Simulation summary

Q: What does SG4 give for thiourea (CH4N2S) (Pnma) (at 6 GPa) (remark: doubtful)?
A: The m_h* (harmonic average over directions) is 0.987 m_e.

Q: What does r²SCAN give for SrY2Te4 (P2/m)?
A: The m_h* (harmonic average over directions) is 0.373 m_e, the Hill shear modulus is 21.20 GPa, the VRH-averaged elastic modulus E is 52.35 GPa, the VRH Poisson's ratio is 0.234 and the polycrystalline longitudinal elastic wave velocity v_l is 3.513 km/s.

Experimentally, unstrained ZrS3 (P21/m) has a hole mass of 0.49 m_e (along a, nano-ARPES).
Task: estimate the r²SCAN result for ZrS₃ (P2₁/m) (shear strain of +6.75% between the [001] and [010] directions).
Answer: m_h* (harmonic average over directions) 0.929 m_e

Task: estimate the GLLB-SC result for Mo2O2ICl7 (P1) (at 1 GPa) (remark: doubtful).
Answer: m_h* (harmonic average over directions) 2.781 m_e